DFT results

With optB86b-vdW, we obtain for orthorhombic WNbO₄ (space group Cmmm) an energy of formation of -2.34 eV per atom.
Calculations on cubic antiperovskite Mg₃SbN with r²SCAN yield a volume of 16.4 Å³ per atom.
Calculations on the (0001) surface of Mn3Ni2Cu (space group P-3m1) with r²SCAN yield a surface energy of 1.85 J/m².
Calculations on triclinic Sb₂O₂ClF (space group P1̄) with r²SCAN+rVV10 with the gap of HSE06, with independent particles yield a film's extinction coefficient k at 193 nm of 1.20 and a film's refractive index n at 193 nm of 2.27.
Calculations on orthorhombic V₂Al₃LiS₈ (space group Imm2) with r²SCAN yield an energy of formation of -1.28 eV per atom.
With r²SCAN, we obtain for Zr3O (space group R-3c) a shear modulus of 64 GPa and a Young's modulus of 166 GPa.
Calculations on tetragonal CaTa₂O₆ (calcium metatantalate) (space group P4₂/mnm) with r²SCAN yield a volume of 12.6 Å³ per atom. In experiments on CaTa2O6 (Pnma), the volume is 12.41 Å³/atom (diffraction).
With r²SCAN+rVV10, we obtain for the (001) surface of InSnS2 (space group P4/mmm) a surface energy of 0.15 J/m².